Crystal	Space group	System	Functional	Remark	Result	experiment
HfZrTi2S8	Pm	-2.4% biaxial strain in the (001) plane	GFN1-xTB (tight binding)	doubtful: it relaxed to a cell whose proportions differ from the given one's by over 8%	electron effective mass m* 5.54 m0	-
β-quartz silica	-	+3% uniaxial strain along [1-100]	DFT (PBE)	-	strain energy Es 4.966 meV per atom; uniaxial tensile stress (negative in compression) 3.961 GPa	-
Zr2SrBaO6	Amm2	+1% biaxial strain in the (001) plane	DFT (PBEsol)	-	lattice constant a 8.401 angstrom; lattice parameter b 5.942 angstrom; c-axis lattice parameter 5.853 angstrom; density ρ 5.721 g/cm³; average nearest-neighbour interatomic distance 2.223 angstrom; shortest O–X distance (X in the first shell) 2.068 angstrom	-
Li6O2ClBr	P4/mmm	+3.6% uniaxial strain along [001], other dimensions held	HSE06@PBE	-	calculated min. direct gap 6.039 eV	-
GeSi3O8	P3	at 3 GPa	DFT (PBE)	-	calculated band gap 4.96 eV	-
InGa2B3As6	R3	at 3 GPa	rev-vdW-DF2	-	density ρ 5.676 g/cm³; average nearest-neighbour interatomic distance 2.084 angstrom; average As-site bond length (first coordination sphere) 2.061 angstrom	-
spinel zirconium(IV) nitride	-	-	DFT (PBEsol)	-	shear modulus (VRH average) 84.21 GPa; E_VRH 223.7 GPa; elastic constant C11 298.4 GPa; elastic constant C44 104.3 GPa; aggregate shear-wave velocity VS 3.799 km/s	Zr3N4 (Pnma): Young's modulus 171.5 GPa (film, mean of five paired hardness and modulus readings)
MnV2O6	C2/m	-	DFT-LDA	doubtful: it includes the strain energy of another functional's geometry	E_f -2.42 eV/atom	formation enthalpy -477.9 kcal/mol (298 K, calorimetry)
CsCl-type PdCa	-	-	SevenNet-l3i5 (machine-learned potential)	-	E_f -0.68 eV/atom	-
NbAlMg4O8	I-4	-	DFT (PBE)	-	E_f -2.71 eV/atom	-
YN	Fm-3m	on the lattice of ScN	DFT (PBE)	-	vL (polycrystal) 9.348 km/s; aggregate shear-wave velocity VS 5.036 km/s; Debye temperature (elastic) 740.9 K	-
VMoTi2Si4	Pmm2	+3% biaxial strain in the (010) plane	LDA (VWN)	-	electronic DOS in a window of about ±0.2 eV centered on the Fermi energy 0.735 states/eV per atom	-